DFT results

According to GGA-PBE, Na₆CS (P-6m2, No. 187) (remark: doubtful: it includes the strain energy of another functional's geometry) has a formation energy of 0.13 eV/atom.

According to r²SCAN, the manganese silver nitride Mn₃AgN (P-4m2, No. 115) has a density of states within about 0.4 eV of the Fermi level of 0.505 states/eV per atom and a largest spin moment on one atom of 3.068 μB. In experiments on Mn3AgN (Pm-3m), the ordered moment is 3.1 μB (for Mn).

According to Stillinger-Weber (force field), Zn₂SSe (P-4m2, No. 115) (+2% biaxial strain in the (001) plane) has a volume of 21.9 Å³/atom.

At the GGA-PBEsol level, In3GaP2As2 (Cm) shows a volume of 25.3 Å³/atom.

According to DFT-LDA, the aluminum indium gallium arsenide AlInGa₆As₈ (I-42m, No. 121) (+1% uniaxial strain along [100], other dimensions held) has a mean distance to the nearest neighbour of 2.453 Å, a shortest distance from Al to its first shell of neighbours of 2.443 Å and a longest distance from Al to its first shell of neighbours of 2.443 Å.

According to GGA-PBEsol, β-V2N (P-31m) (+0.5% uniaxial strain along [11-20]) has a calculated band gap of 0.00 eV.

At the SCAN level, TaZrSiGe (Pm, No. 6) shows a calculated band gap of 0.00 eV.

According to GGA-PBE, Na3Ag2Cl5 (C2/m) (-0.75% uniaxial strain along [001]) has a volume of 22.5 Å³/atom.

According to GGA-PBE, Mn6SnBi (P-6m2) (-3% biaxial strain in the (11-20) plane, other dimensions held) has a net magnetic moment of 1.22 μB/atom.

According to HSE, tin(IV) oxide (P6₂22, No. 180) has a calculated band gap of 3.47 eV. Experiment gives SnO2 (rutile, P42/mnm) a band gap of 3.5 eV.

According to GGA-PBE, the barium strontium ruthenium oxide BaSrRu₂O₆ (Amm2, No. 38) (+1.5% uniaxial strain along [100]) has a volume of 13.0 Å³/atom.

According to PET-MAD-S 1.6 (machine-learned potential), Li2TaNbO6 (R3) (+1.6% biaxial strain in the (0001) plane) has a volume of 10.7 Å³/atom.

At the DFT-LDA level, the cesium yttrium bromide Cs₃YBr₆ (Fm-3m, No. 225) (at 1.5 GPa) (remark: doubtful) shows a hole mass (harmonic mean over directions) of 2.012 m_e.

According to SevenNet-0+D3(BJ) (machine-learned potential), β-cristobalite silicon(IV) oxide (I-42d, No. 122) has a volume of 14.8 Å³/atom. As measured, SiO2 (P3121) has a volume of 12.58 Å³/atom (diffraction).

According to GGA-PBE, the cobalt palladium boride CoPdB (Ima2, No. 46) (remark: doubtful: it includes the strain energy of another functional's geometry) has a formation energy of 0.00 eV/atom.

According to SevenNet-0+D3(BJ) (machine-learned potential), MoSSe (P-6m2, No. 187) has a lowest optical phonon at the zone centre (negative if imaginary) of 20.18 cm⁻¹.